According to PET-OMAD-S (machine-learned potential), Cu2ZnPbS4 (I-4) has a volume of 20.1 A^3/atom.
According to PET-MAD-S 1.6 (machine-learned potential), HfNbC2 (hafnium niobium carbide) (P-6m2) has a volume of 11.9 A^3/atom.
At the PET-MAD-S 1.6 (machine-learned potential) level, NaLaCd4P4 (sodium lanthanum cadmium phosphide) (P2/m) shows a volume of 23.1 A^3/atom.
At the MACE-MPA-0 (machine-learned potential) level, LaNbO8TaY (C2) shows a volume of 13.4 A^3/atom.
According to PET-OMAD-S (machine-learned potential), AsGa2N (R3m) has a volume of 16.6 A^3/atom.
At the MACE-MPA-0 (machine-learned potential) level, NbWMo (Fmm2) shows a volume of 16.6 A^3/atom.
According to SevenNet-l3i5 (machine-learned potential), CaCo2As2 (calcium cobalt arsenide) (I4/mmm) has a volume of 16.7 A^3/atom.
According to EAM (force field), intermetallic CoPt2Cu (Pmmm) has a volume of 12.8 A^3/atom.
According to DFT-PBEsol, intermetallic TaNbW2Mo2 (Amm2) has a volume of 16.1 A^3/atom.
At the DFT-r2SCAN level, LuRu3B2 (P6/mmm) shows a volume of 12.9 A^3/atom. In experiments on LuRu3B2 (P6/mmm), the volume is 12.88 Å³/atom (diffraction).
At the PET-OMat-S (machine-learned potential) level, intermetallic Mn2CoNi (P4/mmm) shows a volume of 12.0 A^3/atom.
According to DFT-PBE, intermetallic Fe2CoPt2Ni3 (C2/m) has a volume of 12.6 A^3/atom.
At the PET-OMat-S (machine-learned potential) level, ScGaN2 (Pmn21) shows a volume of 13.1 A^3/atom.
According to DFT-r2SCAN, intermetallic ThNiIn (P-62m) has a volume of 21.4 A^3/atom.
According to CHGNet 0.3.0 (machine-learned potential), antiferrodistortive O3SrTi has a volume of 12.3 A^3/atom. When it is measured, the volume is 11.84 Å³/atom (diffraction).
According to r²SCAN+D4, AgSe2Te (I4/mmm) has a volume of 23.1 A^3/atom.